DFT results

VOCl in Pmmn, #59; HSE06+D3; spin magnetic moment of V 1.50 Bohr magnetons [expt.: ordered moment = 1.3 μB (for V, 2 K, neutron powder diffraction)]
1T-VSe2 in P-3m1; r²SCAN; spin magnetic moment of V 1.25 Bohr magnetons
Magnéli phase V<sub>5</sub>O<sub>9</sub> in P-1, #2; r2SCAN+D3; spin magnetic moment of V 1.28 Bohr magnetons
A15 V3Ge in Pm-3n; PBEsol; spin magnetic moment of V 0.00 Bohr magnetons
Rh2VSn in I4/mmm; rVV10; spin magnetic moment of V 1.06 Bohr magnetons
Heusler Ni<sub>2</sub>VSn in Fm-3m, #225; rVV10; spin magnetic moment of V 0.90 Bohr magnetons
V2CAs in P63/mmc; SCAN; spin magnetic moment of V 0.00 Bohr magnetons
D022 VAl<sub>3</sub>; r2SCAN+rVV10; spin magnetic moment of V 0.00 Bohr magnetons
AlV4S8 in F-43m; PBE+D3; spin magnetic moment of V 0.58 Bohr magnetons
GaV4S8 in F-43m; rev-vdW-DF2; spin magnetic moment of V 0.18 Bohr magnetons [expt.: GaV4S8 (rhombohedral lacunar spinel, R3m): ordered moment = 0.22 μB (for V, 1.5 K, powder neutron diffraction)]
VAu<sub>2</sub> in Cmcm, #63; revTPSS; spin magnetic moment of V 1.82 Bohr magnetons
VCl<sub>3</sub> in R-3, #148; HSE06; spin magnetic moment of V 1.75 Bohr magnetons
rock-salt VN in Fm-3m, #225; LDA; spin magnetic moment of V 0.00 Bohr magnetons
rock-salt VO in Fm-3m, #225; SCAN; spin magnetic moment of V 2.07 Bohr magnetons
D022 VPt3 in I4/mmm; LAK; spin magnetic moment of V 1.52 Bohr magnetons; spin magnetic moment of Pt 0.13 Bohr magnetons [expt.: VPt3 (phase not stated): ordered moment = 1 μB (for V, 1.7 K, atomically ordered)]
orthorhombic VIr; r²SCAN; spin magnetic moment of V 0.30 Bohr magnetons